Compound  Symmetry  System  experiment  Theory  Remark  Calculated E_g [eV]
tetragonal Al5 Mn1 Ni2  I4/mmm  -  -  DFT-PBEsol  -  0.00
RuPt3Al4  P4/mmm  -  -  HSE12s  -  0.00
CaRhPdGe2  I-4m2  -  -  DFT-r2SCAN  -  0.00
trigonal Hg2 Pb1 S3  P3̄m1  -  -  SCAN  -  0.00
trigonal F6 Mg1 Ti1  P3̄1c  -  -  B3PW91  -  7.16
cubic Xe  Im3̄m  -  Xe (solid, Fm-3m): band gap 9.33 eV  DFT (LDA)  -  5.83
tetragonal N1 S2  P4₂nm  at 2 GPa  -  PBEsol+D3  -  1.23
monoclinic B1 Ga3 P2 Sb2  Cm  -  -  DFT-HSE06  doubtful  0.36
Mo1 S3 Te1 W1  -  2D slab, +3.2% biaxial strain in its plane  -  DFT-PBEsol  -  0.95
monoclinic Rb2 S6 Tb3 Tl1  C2/m  at 1 GPa  -  HISS  doubtful: the k-points may have missed a band edge, or a crossing of bands  3.24
C5H4N2O3S2  P-1  at 1.5 GPa  -  HSE12s  -  2.89
K2Pt4SeS5  Cm  -  -  GW (G0W0@HSE06)  -  2.39
monoclinic Mo3 S2 Se2 Te2  Cm  -  -  r2SCAN+rVV10  -  0.79
monoclinic C₈H₈As₂Se₂  C2/c  at 3 GPa  -  HSE06+D3(BJ)  -  0.43
triclinic Cu2 Ge1 Se1 Te3 Zn1  P1  P1 order with 42% unlike pairs  -  HSE12s  -  0.40
α-NaN₃  -  -  -  TM  -  4.22
trigonal Al1 As2 In1  P3m1  on the lattice of InAlP2  -  HSE06@PBE  -  1.57
GeSe2  I-42d  -1.5% biaxial strain in the (110) plane, other dimensions held  unstrained GeSe2 (P21/c): band gap 2.74 eV (at an unstated temperature)  HISS  -  2.92
C14H12N2Se4  P-1  at 2 GPa  -  rVV10  -  0.29
tetragonal Cu1 Nb2 O6  P4₂/mnm  -  Cu1 Nb2 O6 (phase not stated): band gap 1.9 eV (powder, p-type, solution combustion synthesis, calcined at 600 C)  GW (G0W0@r2SCAN)  -  1.70
rhombohedral Ga4 Pd2 Sc1  R3̄m  +2% uniaxial strain along [11-20]  -  AM05  -  0.00
monoclinic C₈H₆Se₂  P2₁/c  on the lattice of C8H6S2  -  rVV10  -  2.06
orthorhombic Al1 Ga4 N8 Sc1 Y2  Amm2  -  -  DFT-HSE06  -  2.73
orthorhombic C3 Ta1 Ti3  Cmcm  -  -  revTPSS  -  0.00